DFT results

Sn3ZrS4Se4 (P3m1) by rVV10 -> lowest Γ-point phonon frequency excluding acoustic modes (imaginary reported as negative) 45.00 cm-1
Ag5Al intermetallic (P4/mmm), at 1.5 GPa by r2SCAN meta-GGA (remark: without LO-TO splitting) -> highest Γ-point phonon frequency 251 cm-1
Zr2Ir intermetallic (I4/mcm) by r2SCAN meta-GGA -> length of lattice vector a 6.504 Å, length of lattice vector c 5.779 Å, crystal density 10.18 g cm⁻³, average distance from each atom to its closest neighbor 2.805 Å; vs expt.: a = 6.51, c = 5.62 Å (C16)
Cu3SbSe4 (I-42m) by DFT (PBEsol) -> cell volume per atom 22.1 Å^3/atom; vs expt.: volume 22.59 Å³/atom (diffraction)
IrGa2 intermetallic (Fm-3m) by SCAN -> cell volume per atom 16.5 Å^3/atom; vs expt.: IrGa2 (Cmcm): volume 15.32 Å³/atom (diffraction)
Li2CdSnTe3Se (Cm) by HISS -> cell volume per atom 30.7 Å^3/atom
Sr3GeO4 (Amm2) by DFT (PBEsol) -> cell volume per atom 16.0 Å^3/atom
KNaZn2P2 (P4mm), on the lattice of RbNaZn2P2 by r2SCAN meta-GGA (remark: without LO-TO splitting) -> highest Γ-point phonon frequency 292 cm-1